Calculated properties

When PbSiAs$_2$ (space group I$\bar{4}$2d) is calculated with LAK, the formation enthalpy is 0.0 eV per atom.
When Zr$_3$IrCo$_2$ (space group P$\bar{3}$m1) is calculated with r2SCAN meta-GGA (remark: not the ground state; doubtful: it includes the strain energy of another functional's geometry), the formation enthalpy is -0.6 eV per atom.
When GeBi2Te4 (space group I-4m2) is calculated with r2SCAN+SOC (remark: doubtful: it includes the strain energy of another functional's geometry), the formation enthalpy is 0.0 eV per atom. In the lab, GeBi2Te4 (alloy, R-3m) shows a formation enthalpy of -114 kJ/mol (quantitative DTA).
We ran HSE06 hybrid DFT on PbZn3S2Se2 (space group Pmm2) and found that its formation enthalpy is -0.7 eV per atom.